Simulation summary

When Cs₂Pt₃S₂Se₂ in Fmm2, no. 42 (ε_[100] = -3%, uniaxial) is calculated with HSE06@PBE, the computed bandgap energy is 2.43 eV.
When HfVB2 in Pmn21 (+1.5% shear strain between [001] and [010]) is calculated with LDA, the N(E) within ~0.2 eV of EF is 0.414 states/eV per atom.
When Ga₄TeSe₃ in P3m1, no. 156 (-1% (0001) biaxial strain) is calculated with PBE0@PBE, the computed lowest direct bandgap is 2.074 eV.
We ran EAM (force field) on antifluorite Mg₂Pb (ε_[001] = +3%, uniaxial) and found that its softest optical mode frequency at q = 0 (negative if unstable) is 152.8 cm-1.
When NiCd₂Al in Pm, no. 6 is calculated with PBEsol, the volume per atom is 17.1 Å³/atom.
When GeSn₃O₄ in P4mm, no. 99 is calculated with r²SCAN, the CBM effective mass is 0.26 m0.
When Sn₄Ge₂Se₃Te₃ in P2/m, no. 10 is calculated with LDA, the volume per atom is 26.5 Å³/atom.
Experimentally, MoSi2 (I4/mmm) has a volume of 13.42 Å³/atom (diffraction). We ran PBE on beta-MoSi₂ and found that its volume per atom is 13.5 Å³/atom.